Simulation summary

tetragonal Hf₂V₃FeC₂ (P4mm) was studied in r²SCAN, where its ΔE_f equals -0.48 eV per atom.
VSe (P63/mmc) was studied in HSE06+D3, where its ΔE_f equals -1.39 eV per atom.
trigonal BaWCu₂ (P3̄) was studied in r²SCAN, where its ΔE_f equals 0.05 eV per atom.
Within r2SCAN+rVV10, Pd2InSb3 (P21) (no spin) is found to have a ΔE_f of -0.34 eV per atom.
trigonal Co₂CuAl₃ (P3̄m1) was studied in r²SCAN, where its ΔE_f equals -0.41 eV per atom.
Within r²SCAN, MgMn2AlGe2 (P4/nmm) is found to have a ΔE_f of -0.23 eV per atom.
HfWO4 (P21/c) (no spin) was studied in r²SCAN, where its ΔE_f equals -2.93 eV per atom.
Within r2SCAN+rVV10, orthorhombic GeSe₂ (Pna2₁) is found to have a ΔE_f of -0.28 eV per atom. Measurements on GeSe2 (P21/c) find a formation enthalpy of -102 kJ/mol, or -0.353 eV per atom (by combustion calorimetry in fluorine).
monoclinic GaRuNbO₆ (P2₁/c) was studied in r²SCAN, where its ΔE_f equals -2.04 eV per atom.
Within r2SCAN+rVV10, AgI (Fm-3m) is found to have a ΔE_f of -0.26 eV per atom. As measured, AgI (phase not stated) has a formation enthalpy of -61.84 kJ/mol (298 K).
tetragonal NiAl₃SiN₅ (P4̄2₁m) was studied in r²SCAN, where its ΔE_f equals -1.22 eV per atom.
Fe3PdAl4 (I4/mmm) was studied in r²SCAN, where its ΔE_f equals -0.38 eV per atom.